formula & symmetry & observed & theory & calculated band gap [eV] \\
\hline
inverse spinel Mg$_2$TiO$_4$ & Imma & - & GW (G0W0@r2SCAN) & 5.22 \\
LiCa$_2$IO$_6$ & R$\bar{3}$ & - & HSE & 5.03 \\
CsB3O5 & P41 & CsB3O5 (P212121): optical gap = 7.42 eV (absorption edge) & DD-r2SCANH with spin-orbit coupling & 8.83 \\
Ca2Ge & P63/mmc & - & r2SCAN+rVV10 & 0.00 \\
2H-GaAs & - & GaAs (F-43m): band gap = 1.4 eV (300 K) & HSE06+D3 & 1.53 \\
WSb$_2$O$_6$ & P2$_1$ & WSb2O6 (P-1): band gap = 2.38 eV (nanostructure, UV-vis absorption edge of a suspension) & HSE & 2.71 \\
PtGe2O6 & P-31m & - & r²SCAN & 1.32 \\
Ca$_2$Al$_3$Si$_4$ & Cmc2$_1$ & band gap = 0 eV (a metal, no gap) & r²SCAN & 0.00 \\
Tl$_3$In$_5$Se$_8$ & P422 & - & HSE & 0.85 \\
Rb$_2$Zr$_3$Se$_5$ & P$\bar{3}$m1 & - & r2SCAN+rVV10 & 0.00 \\
SrLuInTe$_3$ & C2/m & - & HSE & 1.19 \\
LaTiTaO$_6$ & P321 & - & DD-r2SCANH with spin-orbit coupling & 5.22 \\